Computed values

rock-salt calcium sulfide (space group #225); DFT-HSE06; E_f: -2.33 eV/atom [expt.: formation enthalpy = -480 kJ/mol (298 K)]
ordered TbSe0.5S0.5 (space group #160); DFT-r2SCAN; electron–phonon coupling constant times mean square phonon energy in r2SCAN: 41 meV²; logarithmic moment ω_log of the Eliashberg spectral function at the r2SCAN level: 15.2 meV
scheelite zirconium germanate, temperature: 600; Boltzmann equation in the hybrid HSE06; average lattice thermal conductivity at 600 K from the Boltzmann transport equation (HSE06): 6.65 W/(m K); phonon thermal conductivity κph in the direction where it is lowest, from the Boltzmann equation with HSE06 at 600 K: 4.92 W/(m K); anisotropy factor κ_lat(max)/κ_lat(min) at T = 600 K from the BTE with the HSE06 hybrid functional: 1.53; mean ratio of phonon linewidth to phonon frequency at 600 K from the Boltzmann equation with HSE06 force constants: 2.48 %; off-diagonal fraction κOD/κL at 600 K from phonon Boltzmann transport at the HSE06 level: 10.02 %
Sc2ZnN (space group Cmcm); r2SCAN, from the optical spectrum; intraband plasma energy ħω_p: 2.91 eV
stannum indium sulfide (space group #160); HSEsol; theoretical E_gap: 1.32 eV [expt.: In4SnS8 (cubic, Fd-3m): optical gap = 2.08 eV (powder, 298 K, diffuse reflectance Tauc plot)]
manganese(IV) selenite (space group #14); DFT-r2SCAN; theoretical E_gap: 2.29 eV
(001)-oriented B11 AgTi surface (space group #129); DFT-r2SCAN; surface energy: 1.25 J/m^2
SrCaCrP2O8 (space group #2); r2SCAN+U; r2SCAN+U BTE phonon MFP at 50% thermal conductivity accumulation at 300 K: 13.6 nm; relative weight of four-phonon processes in the scattering of heat-conducting phonons at 300 K (r2SCAN+U Boltzmann transport): 14.0 %
AlInMgS4 (space group #156), temperature: 300; Boltzmann equation in r2SCAN+rVV10; mean κ_lat at T = 300 K obtained by solving the phonon Boltzmann equation with r2SCAN force constants: 10.68 W/(m K); lowest directional κL at 300 K (r2SCAN, phonon BTE): 1.41 W/(m K); max-to-min anisotropy ratio of the phonon thermal conductivity at 300 K from r²SCAN BTE calculations: 10.84; r2SCAN+vdW average phonon linewidth-to-frequency ratio at 300 K: 1.2 %
GaSi2O6 (space group #2); r2SCAN+rVV10; crystal density: 3.27 g/cm³; energy relative to competing phases: 131 meV per atom; atomization energy per atom: 5.81 eV/atom
Zr5ScN4 (space group #12); DFT-r2SCAN; modulus of elasticity in shear: 103 GPa; tensile modulus: 259 GPa
SmMoO4Cl (space group C2/m); DFT-HSE06; crystal density: 4.52 g/cm³
GaScO3 (space group #185); DFT-r2SCAN; r2SCAN phonon thermal conductivity in the a direction at 300 K from Boltzmann transport theory: 12.85 W/(m K); κ_lat,b (300 K, BTE, r2SCAN): 12.85 W/(m K); κL along c at 300 K (r2SCAN-BTE): 13.40 W/(m K); Λ50 at 300 K (phonon BTE, r2SCAN): 58.4 nm; r2SCAN-BTE orientationally averaged lattice thermal conductivity at 300 K in the isotopically pure limit: 13.28 W/(m K); four-phonon contribution to the total scattering rate of heat-carrying phonons at 300 K (BTE, r2SCAN): 3.3 %
Al2Cu2TeS3 (space group #5); DD-r2SCANH with spin-orbit coupling; theoretical E_gap: 2.61 eV
SiPN3 (space group #4); DFT-HSE06; lattice thermal conductivity along the most conductive direction at 300 K from the Boltzmann transport equation with HSE06: 119.00 W/(m K)
(10-11)-oriented Pb4AuPt2 surface (space group #166); DFT-r2SCAN; WF: 3.91 eV